Calculated properties

According to DFT-PBEsol, L12 Ni3Fe has a mass density of 9.087 g/cm^3, an avg. NN distance rNN of 2.465 Å, a cell parameter a of 3.487 Å and a closest interatomic contact involving nickel of 2.465 Å. When Ni3Fe (Pm-3m) is measured, a = 3.545 Å (295 K). At the SCAN level, a nanosheet of GST124 (remark: doubtful) shows an ionisation energy of 5.29 eV. At the RPBE level, tetragonal Sr2HfRuO6 (I4/m) (under uniaxial strain of +2.4% in the [100] direction) shows a density of electronic states g(E) within roughly 0.2 eV on either side of the Fermi level of 0.293 states/eV per atom, a spin polarisation near the Fermi level of -99.33 %, a largest local magnetic moment (spin contribution) of 1.377 Bohr magnetons, a strain energy of 4.500 meV atom⁻¹ and a longitudinal stress in uniaxial tension (+) or compression (−) of 4.469 GPa. According to DFT-PBE, AgCu7O4 (C2/m) has a theoretical smallest direct gap of 0.447 eV. At the DFT-PBE level, tetragonal hafnium silicate (I41md) shows a cell volume per atom of 10.5 A^3/atom. Experimentally, HfSiO4 (I41/amd) has a volume of 10.73 Å³/atom (diffraction). At the rev-vdW-DF2 level, tetragonal PbCuO2 (P4/nmm) shows a theoretical Eg of 0.00 eV. At the GFN1-xTB (tight binding) level, alpha-silicon nitride ((0001) biaxial strain, ε = +1%) shows a conduction-band effective mass of 0.82 m₀. Measurements on Si3N4 (amorphous) find an electron mass of 0.5 m_e (film, approximate value). According to Stillinger-Weber (force field), Hg6S5Te (P3m1) has a VRH shear modulus G of 20.81 GPa, a Young's modulus (Voigt–Reuss–Hill average) of 56.26 GPa, a c11 of 91.06 GPa, a c12 of 50.61 GPa, a c13 of 46.82 GPa and a c33 of 98.26 GPa. According to Stillinger-Weber (force field), wurtzite gallium nitride (under uniaxial strain of +2% in the [1-100] direction) has a cell volume per atom of 11.6 A^3/atom. Measurements on unstrained GaN (P63mc) find a volume of 11.52 Å³/atom (diffraction). At the DFT (LDA) level, tetragonal nickel (I4/mmm) shows a density of electronic states g(E) within roughly 0.2 eV on either side of the Fermi level of 1.632 states/eV per atom, an avg. Fermi velocity vF of 2.922 10⁵ m/s and a largest local magnetic moment (spin contribution) of 0.462 Bohr magnetons. When Ni (Fm-3m) is measured, the ordered moment is 0.62 μB (for Ni, neutron scattering). At the DFT-PBEsol level, tetragonal Ge5C (I-4m2) shows a cell volume per atom of 18.8 A^3/atom. At the rev-vdW-DF2 level, GeSi2S (Cm) (at 1.5 GPa) shows a mass density of 3.178 g/cm^3, an avg. NN distance rNN of 2.313 Å and a mean distance between the Ge site and its first-shell neighbors of 2.979 Å.